[DFT (PBEsol)] MgSe (space group Pmmn, #59): computed largest energy gap near the Fermi level = 2.485 eV, computed highest occupied to lowest unoccupied eigenvalue gap = 2.485 eV [experiment: MgSe (zinc blende, F-43m): band gap = 4.05 eV (300 K)]
[HSE06 hybrid DFT] In2Al4AsPSb4 (space group Cm, #8): computed energy gap = 0.37 eV
[r2SCAN meta-GGA] Sr2Pd4InAs3 (space group C222, #21), Ca substituting for Sr, 1-in-6 replacement: lattice constant a = 6.162 Å, b lattice parameter = 6.171 Å, lattice parameter c = 10.75 Å, average of the 17 shortest interatomic distances from the doping site = 3.401 Å, ΔV/V (per-atom volumes) = -0.768 %
[r2SCAN+D3(BJ)] RuAl2 (space group I4/mmm, #139), vanadium substituting for Al, 1-in-18 replacement (remark: doubtful: the moment doesn't fit the electron count, so bands are partly filled on this k-mesh): total spin moment ms of the cell = 2.349 μ_B, largest local spin magnetic moment μ_spin = 1.766 μ_B
[r2SCAN-L] ordered CdSnP1.5Sb0.5 (space group C2, #5): mean atomic volume = 27.8 Å^3/atom
[DFT-LDA] InBi (space group P4/nmm, #129), (100) face, 4.9-Å-thick slab (remark: doubtful): density of states N(E) averaged over approximately EF ± 0.2 eV = 0.245 states/eV per atom
[DFT (PBEsol)] Li3SbO4 (space group P2/c, #13): lattice constant a = 5.124 Å, b lattice parameter = 6.088 Å, lattice parameter c = 5.125 Å, cell angle beta (conventional cell) = 108.6 ° [experiment: a = 5.158, b = 6.092, c = 5.14 Å (powder, X-ray Rietveld refinement, on the paper's own axes)]
[DFT (PBEsol)] LuScTaNbO8 (space group P2, #3): excess enthalpy over a mechanical mixture of P2 LuScTa2O8 and P2 LuScNb2O8 = -0.626 meV atom⁻¹
[WC] TiMo2S5Se, Br substituting for S (site 1 of 5) in a sheet, 1-in-15 replacement: computed largest energy gap near the Fermi level = 0.778 eV, computed highest occupied to lowest unoccupied eigenvalue gap = 0.000 eV
[r2SCAN meta-GGA] ordered Ta0.5Nb0.5AlF5 (space group C2/m, #12): mean atomic volume = 12.3 Å^3/atom
[optB88-vdW] rhombohedral Bi (space group R-3m, #166), Rh substitutional, 1-in-32 replacement (remark: doubtful: it includes the strain energy of another functional's geometry): substitution energy = 1.61 eV
[DFT (PBEsol)] WSi2C3 (space group Imm2, #44), (100) face, 6.1-Å-thick slab: surface energy = 2.08 J/m^2